Calculated properties

WC gives Cu3Si2 (C2/m, #12) a density of states within about 0.2 eV of the Fermi energy of 0.258 states/eV per atom.
r2SCAN+rVV10 predicts that Ga3AlP2Sb2 (P3m1) (remark: doubtful: it includes the strain energy of another functional's geometry) has a formation energy per atom of -0.30 eV atom⁻¹.
HSE06 gives ZnMgTe2 (I-42d, #122) a computed band gap E_g of 2.68 eV.
r2SCAN+D3(BJ)-ATM gives LuLiSiCO6 (R3, #146) a formation energy per atom of -2.55 eV atom⁻¹.
r2SCAN gives ZnCdS2 (R3m, #160) (+3% shear, axes [0001] and [11-20]) an elastic strain energy of 1.177 meV per atom and a shearing stress (τ) of 0.562 GPa.
PET-OMat-S (machine-learned potential) gives Ru2GeSn (P4/mmm, #123) a bulk elastic modulus of 182 GPa.
PBEsol predicts that TeO2 (Fdd2, #43) (remark: doubtful: it relaxed to a cell whose proportions differ from the given one's by over 8%) has a computed lowest direct band-gap energy E_dir of 3.667 eV. When TeO2 (alpha-TeO2 (paratellurite), P41212) is measured, the smallest direct gap is 3.79 eV (powder, diffuse reflectance spectroscopy).
r2SCAN predicts that WSnCaO6 (P312, #149) (remark: doubtful) has a hole conductivity effective mass (directional harmonic mean) of 4.030 m_0.
LDA predicts that Cd4SSe2Te (Pmm2) (remark: doubtful: the gap is so narrow that the bands may be inverted) has a hole conductivity effective mass (directional harmonic mean) of 0.083 m_0.
PET-OMat-S (machine-learned potential) predicts that PdSi2 (Fm-3m, #225) has an atomic volume of 16.3 Å^3/atom.
r2SCAN gives InSr2Si (C2, #5) a density of states within about 0.4 eV of the Fermi energy of 0.372 states/eV per atom.
r2SCAN gives BaTiNb2O8 (P-3m1) a mean clamped-ion dielectric constant of 3.879, a directionally averaged long-wavelength refractive index of 1.970 and a birefringence (n_e − n_o) of -0.065.